DFT results

Compound	Symmetry	System	Method	Volume [Å³ per atom]	experimental value
SnZnSSe	Amm2, #38	at p = 6 GPa	PBEsol	19.3	-
CdHgSe2	P3m1, #156	-	Stillinger-Weber (force field)	27.9	-
LiCsO	P63/mmc, #194	-	PBE	18.1	-
TiCo4GeO8	Cm, #8	-	PBE+U	10.8	-
Ni6NbTa6C8	P6/m, #175	-	PBE	11.4	-
SnInAg	F-43m, #216	-	PBE	27.7	-
BN	P-6m2	+1.5% uniaxial strain along [11-20]	rev-vdW-DF2	8.9	unstrained BN (F-43m): volume 5.91 Å³/atom (diffraction)
YTiZr2	P3m1	-	PBE	23.7	-
baddeleyite-type NbNO	-	uniaxial [001] strain of +1.5%	PET-MAD-S 1.6 (machine-learned potential)	10.9	unstrained NbNO (P21/c): volume 10.65 Å³/atom (diffraction)
CoNa2GeO4	Pmn21, #31	antiferromagnetic order between adjacent (001) planes	PBEsol	13.3	CoNa2GeO4 (Pc): volume 13.38 Å³/atom (diffraction)
Sr10Ge3Si3	F222, #22	-	PBEsol	31.4	-
YScO3	P3m1, #156	-	LDA	11.8	-